Computed values

compound, symmetry, system, functional, remark, calculated bandgap [eV], experimental value
2H-Te2W, -, uniaxial [0001] strain of -1%, TASK, -, 1.13, "Te2W (Pmn21): band gap = 0.07 eV (nanostructure, 1 layer, micro-focus laser ARPES at 30-40 K)"
hexagonal MoNiSn, "P63/mmc, hexagonal", -, LDA, -, 0.00, -
tetragonal BaN2Ti, "I-42d, tetragonal", -, mBEEF, -, 2.26, -
CdZnO2, P-4m2, -, r2SCANh, -, 1.15, -
tetragonal HfO2, "P42/nmc, tetragonal", under biaxial strain of +1.2% in the (100) plane, WC, -, 4.56, unstrained HfO2 (phase not stated): band gap = 5.6 eV
rhombohedral C5Mo2Si2Ti, "R3m, rhombohedral", under biaxial strain of +2% in the (0001) plane, AM05, -, 0.00, -
rhombohedral AlN, "R3m, rhombohedral", at 5 gigapascals, MS2, -, 4.22, "AlN (wurtzite, P63mc) at ambient pressure: band gap = 6.2 eV (298 K)"
monoclinic Cd2Zn, "C2/m, monoclinic", fixed Au2Zn cell, mTASK, -, 0.00, -
monoclinic As3Ga2Na6P, "Cm, monoclinic", -, DSH, -, 1.83, -
tetragonal AlAuCa, "P4/nmm, tetragonal", -, LDA, -, 0.00, -
orthorhombic NiPd8Pt, "Cmmm, orthorhombic", -, r2SCAN, -, 0.00, -
Sr2Pt2GaGe, P4mm, -, HSE06, -, 0.00, -
orthorhombic B4NP3, "Imm2, orthorhombic", under biaxial strain of +3% in the (010) plane, HSE06, -, 0.90, -
tetragonal CsNa2NbO4, "I-42m, tetragonal", -, HSE06, -, 5.44, -
monoclinic BiCs2LaSe4, "P2/m, monoclinic", -, HSE06, -, 2.26, -
tetragonal Ce4Ge3Mn4Si, "I4mm, tetragonal", -, HSEsol, -, 0.00, -
orthorhombic BrClCuLi4N, "Imm2, orthorhombic", under biaxial strain of -0.5% in the (010) plane, DSH, -, 3.82, -
orthorhombic Ba4CuPt2Sb4Zn, "Imm2, orthorhombic", -, r2SCAN+D3(BJ)-ATM, -, 0.00, -
tetragonal As2Ga4PSb, "I-4, tetragonal", -, optB88-vdW, -, 0.31, -
cubic HfMn4Zr, "F-43m, cubic", "[110] axis strained by +1%, remaining dimensions unchanged", HSE06, -, 0.00, -
Au2SiS3, Cmc21, on the lattice of Ag2SiS3, PBEsol+U, -, 1.26, -
tetragonal AgAlCd2Te4, "I-42m, tetragonal", -, LDA, -, 0.85, -
hexagonal CSSc2, "P63/mmc, hexagonal", -, HSE06, doubtful, 0.42, -
hexagonal Al2O3, "P63/mmc, hexagonal", at 8 gigapascals, DD-r2SCANH, -, 8.38, Al2O3 (phase not stated) at ambient pressure: band gap = 8.7 eV
trigonal STeTi, "P-3m1, trigonal", under biaxial strain of -1.5% in the (0001) plane, r2SCAN+rVV10, -, 0.00, -
orthorhombic CLa2Rh, "Immm, orthorhombic", -, HSE06, -, 0.00, -
tetragonal Cd2HgMgTe4, "P-42m, tetragonal", at 3 gigapascals, r2SCAN, -, 1.25, -
TiVGe, P4/nmm, -, HSE12s+SOC, -, 0.00, -
MgHf4Zn, P4/mmm, -, HSE06, -, 0.00, -
orthorhombic Al3GaN4, "Amm2, orthorhombic", -, vdW-DF3-opt1, -, 3.22, "Al0.75Ga0.25N (alloy, wurtzite, P63mc): band gap = 5.25 eV (film, 300 K, deep-UV photoluminescence)"
VCr2, Fd-3m, -, HISS, -, 0.00, -
orthorhombic Al2NbTaV2, "Imm2, orthorhombic", -, optB86b-vdW, -, 0.00, -